compound  symmetry  system  experiment  method  remark  result
rhombohedral Sc2InAlN4  No. 160  -  -  PET-MAD-S 1.6 (machine-learned potential)  without LO-TO splitting  highest zone-center phonon frequency 722 cm-1
B3 ZnO  -  -  -  rigid-ion Morse (force field)  -  energy relative to the rocksalt structure 77.67 meV/atom
cubic TaC  -  -  bulk modulus = 283 GPa (rock salt, single crystal, from measured single-crystal elastic constants)  PBE  -  bulk modulus 327 GPa
cubic KTaO3  No. 221  (001) in-plane biaxial strain of -3.6%, no out-of-plane cell relaxation  unstrained KTaO3 (Pm-3m): smallest direct gap = 4.35 eV (single crystal, spectroscopic ellipsometry)  WC  -  computed smallest direct gap 2.759 eV
ScInGaN3  P3m1  -  -  PBEsol  -  hole mass (harmonic mean over directions) 0.672 m_e; shear modulus (Hill average) 104.8 GPa; Young's modulus (Hill average) 268.3 GPa; elastic constant C11 374.3 GPa; elastic constant C12 140.5 GPa
tetragonal AgSn3  No. 139  -  -  r2SCAN  -  density of states within about 0.2 eV of the Fermi level 0.453 states/eV per atom; mean Fermi velocity 10.46 10⁵ m/s
wurtzite ZnTe  -  +2.4% strain along [0001], no Poisson relaxation  -  PBEsol  -  mean distance to the nearest neighbour 2.636 Å; shortest distance from Zn to its first shell of neighbours 2.636 Å; longest distance from Zn to its first shell of neighbours 2.664 Å
rhombohedral ZrTiGe  No. 160  -  -  PBE  -  formation energy -0.2 eV/atom